Formula; Space group; Case; measured; Method; Remark; Result
lanthanum zinc gallium germanide La2Zn3GaGe4; C222, No. 21; potassium replacing lanthanum, 1/6 substitution; -; PBEsol; -; density of states within about 0.4 eV of the Fermi level 0.306 states/eV per atom
AgF2H4Sb; I4/mmm, No. 139; -; -; rSCAN; -; density of states within about 0.4 eV of the Fermi level 0.076 states/eV per atom
Sr4PtAg intermetallic; P4/mmm, No. 123; -; -; HSEsol; -; density of states within about 0.4 eV of the Fermi level 0.498 states/eV per atom
titanium tin nitride Ti3SnN; Cmcm, No. 63; neutral vacancy on the tin sublattice, supercell of 30 atoms; -; PBEsol; -; density of states within about 0.4 eV of the Fermi level 0.706 states/eV per atom
terbium titanium silicide TbTiSi; P4/nmm, No. 129; -; ordered moment 8.5 μB (for Tb, 2 K, neutron powder diffraction); PBEsol; -; "density of states within about 0.4 eV of the Fermi level 2.917 states/eV per atom; spin polarisation near the Fermi level -63.52 %; largest spin moment on one atom 6.072 μB"
nickel tin antimonide NiSnSb; R-3m, No. 166; indium replacing tin, 12.5% In-doped; -; PBEsol; -; density of states within about 0.4 eV of the Fermi level 0.493 states/eV per atom
Ba3SrPt intermetallic; R-3m, No. 166; -; -; HSE06; -; density of states within about 0.4 eV of the Fermi level 0.634 states/eV per atom
HfAg4; I4/mmm; -; -; r2SCAN+SOC; -; density of states within about 0.4 eV of the Fermi level 0.523 states/eV per atom
zirconium molybdenum germanide Zr2MoGe6; C222, No. 21; -; -; SCAN; -; density of states within about 0.4 eV of the Fermi level 0.307 states/eV per atom
C2InSiZr4; P-6m2, No. 187; -; -; PBEsol; -; density of states within about 0.4 eV of the Fermi level 0.356 states/eV per atom
TaNbRu4Rh2; P4/mmm; W substituting for Nb, 1 in 4; -; optPBE-vdW; -; density of states within about 0.4 eV of the Fermi level 0.930 states/eV per atom
In5Al2N3As4; R3m; P substituting for As (site 4 of 4), 8.33% P; -; PBEsol; -; density of states within about 0.4 eV of the Fermi level 0.085 states/eV per atom
barium magnesium aluminum germanide Ba2Mg3AlGe4; P-4m2, No. 115; arsenic replacing germanium (site 1 of 3), 25% As-doped; -; r²SCAN; -; density of states within about 0.4 eV of the Fermi level 0.205 states/eV per atom
Ti2TaNbC4; P4mm; -; -; HSE06; -; density of states within about 0.4 eV of the Fermi level 0.213 states/eV per atom
rock-salt indium(III) phosphide; -; yttrium replacing indium, 1/16 substitution; -; LDA; -; density of states within about 0.4 eV of the Fermi level 0.500 states/eV per atom
platinum selenide Pt3Se4; I41/amd, No. 141; antimony replacing platinum (6-fold site), 1/12 substitution; -; TM; -; density of states within about 0.4 eV of the Fermi level 0.385 states/eV per atom
Mg3Ni8Sn intermetallic; Cm, No. 8; neutral vacancy on the nickel sublattice (site 3 of 4), supercell of 36 atoms; -; PBEsol; -; density of states within about 0.4 eV of the Fermi level 0.978 states/eV per atom
L21 AlNbRu2; -; gallium replacing ruthenium, 1/16 substitution; -; vdW-DF-cx; -; density of states within about 0.4 eV of the Fermi level 0.365 states/eV per atom
calcium palladium nickel arsenide Ca2PdNi3As4; P-4m2, No. 115; -; -; AM05; -; density of states within about 0.4 eV of the Fermi level 0.560 states/eV per atom
C15 LaRh2; -; silver replacing rhodium, 1/16 substitution; -; HSE06; doubtful: the average over energy may be far from the value at the Fermi level itself, and can even change the other way; density of states within about 0.4 eV of the Fermi level 0.433 states/eV per atom
As2CaSb2Sr7; Imma, No. 74; far configuration; -; HSE12; -; density of states within about 0.4 eV of the Fermi level 0.377 states/eV per atom
platinum boride Pt3B; P2221, No. 17; -; -; r²SCAN; -; density of states within about 0.4 eV of the Fermi level 0.436 states/eV per atom
Au4Bi2In3Sb3; Cm, No. 8; neutral vacancy on the gold sublattice (next to 3 Bi and 5 Sb), supercell of 36 atoms; -; HSE12s; -; density of states within about 0.4 eV of the Fermi level 0.348 states/eV per atom
magnesium scandium cobalt boride MgScCo4B4; P4/mmm, No. 123; -; -; TM; -; density of states within about 0.4 eV of the Fermi level 0.414 states/eV per atom
RhPd4Zn5 intermetallic; P4/mmm, No. 123; aluminum replacing zinc (site 1 of 3), 1/20 substitution; -; HSE06; -; density of states within about 0.4 eV of the Fermi level 0.213 states/eV per atom
C40 TaSi2; P6422; La substituting for Ta, 1 in 18; -; r²SCAN; -; density of states within about 0.4 eV of the Fermi level 0.278 states/eV per atom
ZnGa3Al12 intermetallic; P4/mmm, No. 123; neutral nitrogen interstitial, supercell of 32 atoms; -; HSE06; -; density of states within about 0.4 eV of the Fermi level 0.325 states/eV per atom
strontium silver gallium germanide Sr2AgGa3Ge4; P-4m2, No. 115; neutral vacancy on the gallium sublattice (5-fold site), supercell of 30 atoms; -; PBEsol; -; density of states within about 0.4 eV of the Fermi level 0.354 states/eV per atom
Ge3Nb8Si3Ti2; P1, No. 1; neutral antisite titanium on the silicon sublattice (site 1 of 2), supercell of 32 atoms; -; OFR2; -; density of states within about 0.4 eV of the Fermi level 0.686 states/eV per atom
TiNbAl2 intermetallic; I-4m2, No. 119; -; -; AM05; -; density of states within about 0.4 eV of the Fermi level 0.663 states/eV per atom
Ag3Cu2 intermetallic; R-3m, No. 166; neutral vacancy on the silver sublattice (next to 9 Ag and 3 Cu), supercell of 35 atoms; -; AM05; -; density of states within about 0.4 eV of the Fermi level 0.287 states/eV per atom
Ba2CuGa3Ge4; C222; Si substituting for Ga (4-fold site), 1 in 9; -; PBEsol; -; density of states within about 0.4 eV of the Fermi level 0.318 states/eV per atom